Q: What does DFT (PBEsol) give for Ge2As2Te5 (P-3m1)?
A: The theoretical min. direct gap is 0.372 eV.

Task: estimate the HSEsol result for TlHSe (I4mm, #107).
Answer: theoretical min. direct gap 2.083 eV

Q: What does HSEsol give for TaKAs2 (I-42d, #122)?
A: The theoretical min. direct gap is 1.091 eV.

Q: What does hybrid DFT (HSE06) give for hafnon (HfSiO4) (+3% biaxial strain parallel to (001))?
A: The theoretical min. direct gap is 7.126 eV.

Q: What does evGW0@PBEsol give for InCaCl3 (Cmcm, #63)?
A: The theoretical min. direct gap is 5.554 eV.

Task: estimate the hybrid DFT (HSE06) result for CaK2Cl4 (C2/m, #12) (-1% biaxial strain parallel to (010)).
Answer: theoretical min. direct gap 6.502 eV

Task: estimate the DD-r²SCANH result for ZrTl2Cl4IBr (Cm, #8) (+3% biaxial strain parallel to (001)).
Answer: theoretical min. direct gap 4.705 eV

Q: What does HISS+SOC give for Ca2Ge3O8 (C2/m, #12)?
A: The theoretical min. direct gap is 6.417 eV.

Q: What does hybrid DFT (HSE06) give for SnPb4S2Te3 (Cm)?
A: The theoretical min. direct gap is 0.736 eV.

Q: What does PBEsol0 give for HfO2 (Pca21, #29)?
A: The theoretical min. direct gap is 7.104 eV.
Experimentally, HfO2 (monoclinic, P21/c) has a smallest direct gap of 5.61 eV (powder, 300 K, diffuse reflectance).

Task: estimate the hybrid DFT (HSE06) result for ordered PbGeS0.5Te1.5 (R3m, #160).
Answer: theoretical min. direct gap 1.156 eV

Task: estimate the BEEF-vdW result for Al2CdBa2O6 (C2/m, #12).
Answer: theoretical min. direct gap 2.244 eV

Task: estimate the RS-DDH result for MgTlBiCl6 (P312) (-2.4% biaxial strain in the (11-20) plane).
Answer: theoretical min. direct gap 5.426 eV

Task: estimate the hybrid DFT (HSE06) result for Ag3K3Sb2 (R-3m, #166).
Answer: theoretical min. direct gap 1.783 eV

Task: estimate the DFT (r2SCAN) result for Mg2CaP2 (P-3m1, #164) (uniaxial [0001] strain of -3.6%, laterally clamped).
Answer: theoretical min. direct gap 2.794 eV

Q: What does DFT-LDA give for Zr3SnSSe7 (P3m1, #156) (remark: doubtful: the gap is so narrow that the bands may be crossed or inverted)?
A: The theoretical min. direct gap is 0.750 eV.